First-principles data

[GW (G₀W₀@r2SCAN)] RbZn2(BO3)Br2 (space group R32): computed direct band gap = 7.07 eV, Z_VBM = 0.79, Z_CBM = 0.86, computed E_gap with SO coupling = 6.75 eV, computed minimum vertical band gap in the presence of SOC = 6.95 eV [experiment: optical gap 5.79 eV (UV absorption edge)]
[r2SCAN+rVV10] Y6SbSe5 (space group C2/m): imaginary dielectric function ε_2 (interband only) at 0.5 eV = 56, imaginary dielectric function ε_2 (interband only) at 0.75 eV = 22, imaginary dielectric function ε_2 (interband only) at 1 eV = 8.1, imaginary dielectric function ε_2 (interband only) at 1.25 eV = 4.4, imaginary dielectric function ε_2 (interband only) at 1.5 eV = 3.0, imaginary dielectric function ε_2 (interband only) at 2 eV = 2.0
[r2SCAN] MgSc2NbN4 (space group P2/m): ⟨V_Bader⟩(Mg) = 4.6 Å^3, ⟨V_Bader⟩(Sc) = 8.5 Å^3, ⟨V_Bader⟩(Nb) = 10.4 Å^3, ⟨V_Bader⟩(N) = 13.6 Å^3
[r2SCAN] Dy2AuAl6Si4 (space group R-3m): ρλ product along the least favorable axis = 210 ×10⁻¹⁶ Ω m²